With DFT-PBEsol, we obtain for Al3Ga3P4As2 [P3m1] (remark: without LO-TO splitting) a top optical phonon of 450 cm⁻¹.

Calculations on TaRuAl [I4mm, #107] with PET-MAD-S 1.6 (machine-learned potential) (remark: without LO-TO splitting) yield a top optical phonon of 335 cm⁻¹.

Calculations on MgBePH [P3m1, #156] with hybrid DFT (HSE06) (remark: without LO-TO splitting) yield a top optical phonon of 1534 cm⁻¹.

With hybrid DFT (HSE06), we obtain for NiAu2CuSn2 [Immm] (at 4 GPa) (remark: without LO-TO splitting) a top optical phonon of 201 cm⁻¹.

Calculations on HfTaGaC [P-3m1] with PET-MAD-S 1.6 (machine-learned potential) (remark: without LO-TO splitting) yield a top optical phonon of 599 cm⁻¹.

With DFT-PBEsol, we obtain for TaRuCu4 [F-43m] (remark: without LO-TO splitting) a top optical phonon of 405 cm⁻¹.

With DFT-PBEsol, we obtain for L21 TiFe2Sn (remark: without LO-TO splitting) a top optical phonon of 272 cm⁻¹.

With DFT-PBEsol, we obtain for CaZrPt2 [P4/mmm] (remark: without LO-TO splitting) a top optical phonon of 227 cm⁻¹.

With DFT-PBEsol, we obtain for SrMn2Sb2 [P-3m1, #164] (remark: not the ground state; without LO-TO splitting) a top optical phonon of 239 cm⁻¹.

Calculations on LiHfIrSn [F-43m, #216] with PET-OMat-S (machine-learned potential) (remark: without LO-TO splitting) yield a top optical phonon of 366 cm⁻¹.

With hybrid DFT (HSE06), we obtain for TaTiGe [I4/mmm, #139] (remark: without LO-TO splitting) a top optical phonon of 410 cm⁻¹.

Calculations on rhombohedral KNbO3 with PET-OMAD-S+D3(BJ) (machine-learned potential) (remark: without LO-TO splitting) yield a top optical phonon of 550 cm⁻¹. Experiment gives KNbO3 (R3m) a highest zone-centre phonon of 600 cm⁻¹ (A1(TO) frequency).